DFT results

DFT-PBEsol gives rhombohedral NTi3 (R-3c) a C33 of 290.6 GPa, a C44 of 88.81 GPa, a Poisson's ratio from the Hill-averaged bulk and shear moduli of 0.281, a polycrystalline P-wave velocity of 7.598 km s⁻¹, an isotropic aggregate V_S of 4.190 km s⁻¹ and a Debye temperature (elastic) of 584.9 K.
DFT-r2SCAN gives the (10-10) facet of rhombohedral Au3Ca4Rh (R-3m) (7.2 Å film) a surface energy γ of 0.82 J m⁻².
HISS gives the (100) facet of orthorhombic S3Sr (Aea2) (16.9 Å film) a theoretical smallest direct gap of 2.663 eV.
DFT-PBEsol predicts that the (100) facet of monoclinic CdHg2Te5Zn2 (C2) (10.0 Å film) has an ionization potential (IP) of 5.32 eV.
DFT-PBEsol gives zinc substituting for iron in tetragonal FeNi5PdPt (P4/mmm) (1 in 4) an average DOS within approximately ±0.4 eV of the Fermi level of 1.201 states/eV per atom, an electron spin polarization in an energy window around E_F of -43.83 %, a total magnetization of the cell of 22.2 μB and a highest spin moment of any atom of 2.858 μB.
vdW-DF-C09 predicts that the (001) facet of cubic Ca8N4P (F-43m) (10.5 Å film) (remark: doubtful: it includes the strain energy of another functional's geometry) has a surface energy γ of 0.75 J m⁻².
PET-MAD-S 1.6 (machine-learned potential) gives tin substituting for silicon in tetragonal Fe2GeLa2Si (P4mm) (1 in 4) a substitution energy of 0.83 eV.
r2SCAN+SOC predicts that gallium substituting for niobium in A15 InNb3 (1 in 24) has an average DOS within approximately ±0.4 eV of the Fermi level of 1.017 states/eV per atom.
DFT-PBEsol gives monoclinic BaH4S2Sr3 (Cm) a harmonic mean of the directional hole effective masses of 0.562 m_0, a Hill shear modulus of 25.54 GPa, a Hill-averaged Young's modulus of 63.81 GPa, a maximum zone-centre vibrational frequency of the computational cell of 856.9 cm^-1, an excess enthalpy over a mechanical mixture of P-3m1 Ba2SH2 and P-3m1 Sr2SH2 of 10.10 meV per atom and a Poisson's ratio from the Hill-averaged bulk and shear moduli of 0.249.
r2SCAN+rVV10 gives ruthenium substituting for antimony in rhombohedral Sb2SnTe4 (R-3m) (1 in 8) a cell length a of 4.291 angstrom, a c-axis length of 41.13 angstrom, an average distance from the dopant site to its 6 nearest neighbors of 2.735 angstrom and a ΔV_atom/V_atom of -4.128 %.
DFT-PBEsol gives a neutral hydrogen-site vacancy (6-fold site) in rhombohedral H4La2Po (R-3m) (49-atom cell, from the pure elements) a formation energy E_f of 1.04 eV.
DFT-HSE06 gives a neutral Se vacancy in TiMoSeTe3 (P-1) (24-atom cell, from the pure elements) (remark: doubtful: it includes the strain energy of another functional's geometry) a formation energy E_f of 2.16 eV.
DFT-PBEsol predicts that orthorhombic Cu2InSb (Pmc21) has an average DOS within approximately ±0.4 eV of the Fermi level of 0.308 states/eV per atom, a Hill shear modulus of 28.76 GPa, a Hill-averaged Young's modulus of 77.67 GPa, a maximum zone-centre vibrational frequency of the computational cell of 197.3 cm^-1, a Poisson's ratio from the Hill-averaged bulk and shear moduli of 0.350 and a polycrystalline P-wave velocity of 3.836 km s⁻¹.
DFT-r2SCAN gives the (10-11) facet of trigonal AgCo2 (P-3m1) (6.7 Å film) an average DOS within approximately ±0.2 eV of the Fermi level of 0.708 states/eV per atom, an electron spin polarization in an energy window around E_F of -63.31 % and a highest spin moment of any atom of 2.032 μB.
DFT-HSE06 gives the (110) surface of MgHf2Ir3 (P4/mmm) (6.7 Å film) (remark: doubtful) an average DOS within approximately ±0.2 eV of the Fermi level of 0.400 states/eV per atom.
MS1 gives orthorhombic CuPd2Sn (Pmmm) (remark: doubtful: it includes the strain energy of another functional's geometry) a ΔH_f of -0.39 eV/atom.
MACE-MPA-0 (machine-learned potential) predicts that MgPt4Ni2Pd2 (Imm2) has a Hill shear modulus of 69.84 GPa, a Hill-averaged Young's modulus of 185.5 GPa, a maximum zone-centre vibrational frequency of the computational cell of 304.1 cm^-1, an excess enthalpy over a mechanical mixture of I4/mmm MgPt4Pd4 and I4/mmm MgPt4Ni4 of 12.87 meV per atom, a Poisson's ratio from the Hill-averaged bulk and shear moduli of 0.328 and a polycrystalline P-wave velocity of 4.369 km s⁻¹.
DFT-r2SCAN predicts that delafossite CuScO2 (R-3m) has a theoretical band gap E_g of 2.47 eV. In experiments on CuScO2 (R-3m), the optical gap is 3.88 eV (3-layer polytype, powder, UV-vis absorption spectra).
mBEEF predicts that monoclinic CrTa5 (C2/m) has a theoretical band gap E_g of 0.00 eV.
DFT-r2SCAN predicts that a neutral ruthenium antisite on the platinum site (5-fold site) in tetragonal Ga4Pt3RuY2 (P-4m2) (40-atom cell) has an average nearest-neighbor outward relaxation at the defect site of -0.026 angstrom and a maximum host-atom displacement of 0.057 angstrom.
DFT-HSE06 gives the (0001) facet of rhombohedral Al2HfSc4 (R-3m) (21.8 Å film) a work function Φ of 3.00 eV.
DFT-r2SCAN predicts that bismuth substituting for sulfur (next to 1 Sb) in a sheet of S2Sb (1 in 20) (remark: doubtful) has an E_vac − E_CBM of 4.55 eV.
DD-r2SCANH predicts that a neutral chlorine-site vacancy in trigonal BiCdCl6K (P312) (27-atom cell) (remark: doubtful) has a theoretical largest gap near E_F of 3.690 eV.
SevenNet-l3i5+D3(BJ) (machine-learned potential) gives the (001) facet of monoclinic Bi2CaO4 (C2/m) (6.1 Å film) a surface energy γ of 0.40 J m⁻².
DFT-r2SCAN predicts that a neutral Cu vacancy in BaLaCuO4 (I4mm) (35-atom cell, from the pure elements) has a formation energy E_f of 3.14 eV.
HISS gives triclinic MgPb2S4Sn (P-1) a theoretical largest gap near E_F of 1.021 eV and a theoretical E_gap (HOMO-LUMO) of 1.021 eV.
DFT (LDA) predicts that a neutral zinc antisite on the tantalum site in cubic Mn4TaZn (F-43m) (24-atom cell) has an electron spin polarization in an energy window around E_F of 3.54 %.
DFT-r2SCAN gives Li substituting for Mg (site 1 of 3) in Mg3Cd3S4Te2 (Cm) (1 in 9) (remark: doubtful) a substitution energy of 0.94 eV.
HISS gives the (001) facet of monoclinic Pb2STe (C2/m) (21.5 Å film) an ionization potential (IP) of 4.51 eV.
HSEsol predicts that the (10-10) facet of rhombohedral AcNaPo2 (R-3m) (8.3 Å film) has an ionization potential (IP) of 4.71 eV.
optB88-vdW gives platinum substituting for nickel in trigonal Co2Ge2NiPd (P3m1) (1 in 6) (remark: doubtful) a total magnetization of the cell of 1.556 μB.
DFT-HSE06 gives lead substituting for tin (site 1 of 2) in tetragonal In5Sn3 (P4/mmm) (16.7% Pb) an average DOS within approximately ±0.4 eV of the Fermi level of 0.440 states/eV per atom.